Calculated properties

PET-OMat-S (machine-learned potential) run on trigonal AuInSn [#156] (remark: doubtful: it relaxed to a cell whose proportions differ from the given one's by over 8%) finished: lowest zone-center optical phonon frequency (negative if imaginary) = 71.80 cm⁻¹
PBE0@PBE run on orthorhombic HInO₂ [#31] finished: theoretical VBM–CBM gap = 3.95 eV [observed: optical gap 3.7 eV (at an unstated temperature, by diffuse reflectance, on a powder)]
PBE+D3(BJ) run on trigonal TiSn₃S₅Se₃ [#156], uniaxial strain ε = -2.4% along [11̄00] (remark: doubtful: the cells may differ in a second way, such as a distortion that only some of them made, so their differences needn't come from the stated change) finished: ⟨dNN⟩ = 2.548 angstrom
LDA run on orthorhombic InGa₃Sb₂As₂ [#38] finished: mass density = 5.665 g/cm3, ⟨dNN⟩ = 2.529 angstrom, cell parameter a = 4.189 angstrom, lattice parameter b = 8.426 angstrom, lattice parameter c = 11.91 angstrom, mean distance d_avg of the 4 nearest atoms from the Sb site = 2.639 angstrom